Simulation summary

We ran DFT (LDA) on tetragonal Ni5FeCo4 (space group P4/mmm) (in the Mn5FeCo4 lattice) and found that its density of states within about 0.2 eV of the Fermi level is 1.872 states/eV per atom, its spin polarisation near the Fermi level is -77.50 % and its largest spin moment on one atom is 2.792 μB.

When EuGe2-type barium disilicide ((11-20) plane strained biaxially by -0.75%) is calculated with DFT-HSE06, the density of states within about 0.2 eV of the Fermi level is 0.218 states/eV per atom and the mean Fermi velocity is 6.777 10⁵ m/s.

We ran DFT-r2SCAN on tetragonal TaCo4Si5 (space group P4/mmm) (in the TaCo4Al5 lattice) and found that its elastic constant C13 is 133.5 GPa, its elastic constant C33 is 194.8 GPa, its elastic constant C44 is 31.53 GPa, its largest spin moment on one atom is 0.988 μB, its Poisson's ratio (Hill average) is 0.401 and its longitudinal speed of sound in a polycrystal is 5.060 km/s.

We ran DFT-PBEsol on hexagonal NbAlCo (space group P63/mmc) (in the NbRuCo lattice) and found that its elastic constant C33 is 341.4 GPa, its elastic constant C44 is 80.41 GPa, its largest spin moment on one atom is 0.000 μB, its Poisson's ratio (Hill average) is 0.351, its longitudinal speed of sound in a polycrystal is 6.596 km/s and its transverse speed of sound in a polycrystal is 3.156 km/s.

When tetragonal Sc5Ag4In (space group P4/mmm) is calculated with mBEEF, the formation energy is -0.4 eV per atom.

We ran PET-OMat-S (machine-learned potential) on cubic Rb3TcH6 (space group Fm-3m) and found that its lowest optical phonon at the zone centre (negative if imaginary) is -86.62 cm⁻¹.

When monoclinic Pb3Zn2CdS3Se3 (space group Cm) is calculated with DFT-HSE06, the mean distance from the Pb site to its 4 nearest neighbours is 2.882 Å.

We ran DFT-PBEsol on AgAlS2 (space group Aem2) and found that its volume is 21 Å³ per atom. When AgAlS2 (P3m1) is measured, the volume is 18.14 Å³/atom (diffraction).

When trigonal MoWZr2S8 (space group P3m1) is calculated with r2SCAN+D3(BJ), the density is 4.957 g/cm³, the mean distance to the nearest neighbour is 2.487 Å, the lattice constant a is 3.357 Å, the lattice constant c is 24.67 Å and the mean distance from the Mo site to its 6 nearest neighbours is 2.450 Å.

We ran BLYP on tetragonal PdNiSn4 (space group P4/mmm) (+2.25% strain along [001], no Poisson relaxation) and found that its theoretical band gap is 0.0 eV.

We ran DFT-PBEsol on orthorhombic Eu2CuAu3Ge4 (space group C222) and found that its magnetic moment is 1.4 μB per atom.

When orthorhombic BaMg5Ga2 (space group Immm) is calculated with SevenNet-0 (machine-learned potential), the lowest optical phonon at the zone centre (negative if imaginary) is 54.18 cm⁻¹.

We ran BEEF-vdW on orthorhombic hafnium germanate (space group Cmmm) and found that its theoretical band gap is 1.6 eV.

When AlVNb2O8 (space group Cm) (spins alternating (110) planes) is calculated with DFT-r2SCAN, the largest spin moment on one atom is 1.754 μB and the energy relative to the ferromagnetic start is -13.13 meV per V atom.

We ran DFT-HSE06 on tetragonal Y2BiC2 (space group I4/mmm) (in the Y2BiO2 lattice) and found that its theoretical band gap is 0.0 eV.

When tetragonal Sn3SiO8 (space group I-42m) is calculated with MACE-MPA-0 (machine-learned potential), the volume is 11 Å³ per atom.

When trigonal PtAgF6 (space group P-31c) is calculated with DFT-PBEsol, the volume is 14 Å³ per atom.

When orthorhombic CsYHgSe3 (space group Cmcm) (+1.5% strain along [010], no Poisson relaxation) is calculated with DFT-HSE06, the theoretical band gap is 2.3 eV. Experimentally, unstrained CsYHgSe3 (orthorhombic, Cmcm) has an optical gap of 2.54 eV (single crystal, (001) face).

When hexagonal MgYAg2 (space group P63/mmc) (in the MgYCu2 lattice) is calculated with SOGGA11, the density of states within about 0.2 eV of the Fermi level is 0.666 states/eV per atom.

When trigonal Cd2SeTe (space group P3m1) is calculated with r2SCAN+rVV10, the volume is 31 Å³ per atom.

When rhombohedral KBrF2 (space group R-3m) is calculated with DFT-PBEsol, the lowest optical phonon at the zone centre (negative if imaginary) is 96.35 cm⁻¹.

When hexagonal Sc3Ni2Ag3 (space group P-62m) is calculated with DFT-PBEsol, the density of states within about 0.2 eV of the Fermi level is 0.694 states/eV per atom, the shear modulus (Hill average) is 40.55 GPa, the Young's modulus (Hill average) is 107.8 GPa, the elastic constant C11 is 172.7 GPa, the elastic constant C12 is 86.79 GPa and the elastic constant C13 is 79.03 GPa.

When Ca2Pt2Al (space group Immm) (+1.5% uniaxial strain along [001]) is calculated with MN15-L, the density of states within about 0.2 eV of the Fermi level is 0.416 states/eV per atom.

When triclinic Pb4H6Cl10Si4 (space group P-1) (1.5 GPa) is calculated with r2SCAN+D3(BJ), the volume is 22 Å³ per atom.